PdNiSi2 (P21) by PBEsol -> ΔHf -0.44 eV atom⁻¹
ordered Ge0.75Sn0.25 (P3m1), arsenic dopant on a germanium site (next to 1 Ge and 3 Sn), 1 of 27 replaced by PBE -> unit-cell edge length a 4.224 Å, lattice parameter c 6.981 Å, average distance from the dopant site to its 4 nearest neighbors 2.650 Å, atomic volume change ΔΩ/Ω0 0.335 %
C54 TiSi2 (001) surface (Fddd), film 10.7 angstroms in thickness by PBE -> WF 3.71 eV; vs expt.: TiSi2 (Fddd): work function = 3.95 eV
AgSbS3 (C2/m) by r2SCAN -> calculated band gap Eg 1.09 eV
ZnSnO3 (C2/m) by MACE-MPA-0 (machine-learned potential) -> K0 77 GPa
α-MoSi2 (I4/mmm) by PBE -> density of states N(E) averaged over approximately EF ± 0.2 eV 0.088 states/eV per atom
2H beta-GaSe, atomically thin sheet, number of layers: 1 by HSE06@PBE -> calculated minimum direct band gap 2.963 eV; vs expt.: bulk GaSe (P63/mmc): smallest direct gap = 1.97 eV (powder, diffuse reflectance)
Zr2N (P42/mnm) by PBE -> calculated band gap Eg 0.00 eV
WSiC2 (P3m1), neutral W vacancy (site 2 of 3), 48-atom cell, from the pure elements by r2SCAN+D3(BJ) -> formation enthalpy 2.45 eV
ZrNiSi2 (Pmn21) by MACE-MPA-0 (machine-learned potential) -> ΔHf -0.64 eV atom⁻¹
TaWS3Te (P3m1) by PBE+D3(BJ) -> density of states N(E) averaged over approximately EF ± 0.4 eV 0.396 states/eV per atom
Sc2AlInN4 (Cm) by r2SCAN+D3(BJ) -> electron band mass 0.53 m₀
HfTaSe2Te2 (Pm), atomically thin sheet, 2 layers thick by PBEsol -> density of states N(E) averaged over approximately EF ± 0.2 eV 0.478 states/eV per atom
epsilon-FeSi (P213) by PBE -> calculated minimum direct band gap 0.183 eV; vs expt.: smallest direct gap = 0.07 eV (cubic FeSi (B20), single crystal, 7 K, spectroscopic ellipsometry)
hcp Hf (P63/mmc), (11-20) surface, 4.8 Å film by PBE -> surface formation energy 1.81 J/m2
MnTe2, (001) thin film, thickness ≈ 8 Å, Ti substituted for the outermost Mn by PBE -> mean nearest-neighbour distance 2.686 Å, vertical height h between the lowest and highest atoms 5.831 Å, dNN between a substituted site and the rest of the film 2.648 Å
Ta4N5 (001) surface (I4/m), film 6.4 angstroms in thickness by r2SCAN -> WF 2.70 eV
ZnSnN2 (P-6m2), neutral H interstitial, 32-atom cell by PBE -> density of states N(E) averaged over approximately EF ± 0.4 eV 0.051 states/eV per atom
Cu2Sb (P4/nmm), (100) surface, 9.9 Å film by PBEsol -> WF 4.63 eV
Zn6S5Se (P3m1) by r2SCAN -> unit-cell edge length a 3.837 Å, lattice parameter c 18.90 Å
β-LiGaO2 by SCAN (remark: doubtful: it includes the strain energy of another functional's geometry) -> ΔHf -2.24 eV atom⁻¹
Be3Zn3S4Se2 (010) surface (Cm), film 5.6 angstroms in thickness by PBEsol -> E_vac − E_CBM 3.66 eV
SnSSe (C2/m) by PBE+D3(BJ) -> calculated minimum direct band gap 1.032 eV
MgGeAs2 (Pna21), (010) surface, 12.6 Å film by HSE06@PBE -> valence band maximum below the vacuum level 5.58 eV
wurtzite AlP (10-10) surface, film 10.1 angstroms in thickness by PET-OMat-S (machine-learned potential) -> surface formation energy 0.79 J/m2
Mg3SbBi (P3m1), neutral oxygen interstitial, biaxially strained by -0.8% in the (0001) plane, supercell of 45 atoms, pure-element chemical potentials by r2SCAN (remark: doubtful: it includes the strain energy of another functional's geometry) -> formation enthalpy -3.19 eV
thortveitite-type In2Ge2O7 (110) surface, film 10.5 angstroms in thickness by HSE06@PBE -> calculated band gap Eg 3.44 eV; vs expt.: bulk In2Ge2O7 (C2/m): band gap = 4.43 eV
LuAl3 (10-10) surface (P63/mmc), film 10.5 angstroms in thickness by LDA -> calculated band gap Eg 0.00 eV; vs expt.: bulk LuAl3 (Pm-3m): band gap = 0 eV (a metal, no gap)
SiGe5C6 (P31m), N substituting for C (site 2 of 3), 1 in 18 by PBEsol -> calculated width of the largest electronic gap close to EF 2.019 eV, calculated highest occupied to lowest unoccupied eigenvalue gap 0.000 eV
WN2 (P-6m2) by HSEsol -> calculated minimum direct band gap 1.971 eV
TiCoSi (P-62m) by PBE -> density of states N(E) averaged over approximately EF ± 0.4 eV 0.731 states/eV per atom
ordered In0.5Ga0.5N (P3m1) by r2SCAN -> V/N 13.5 Å^3/atom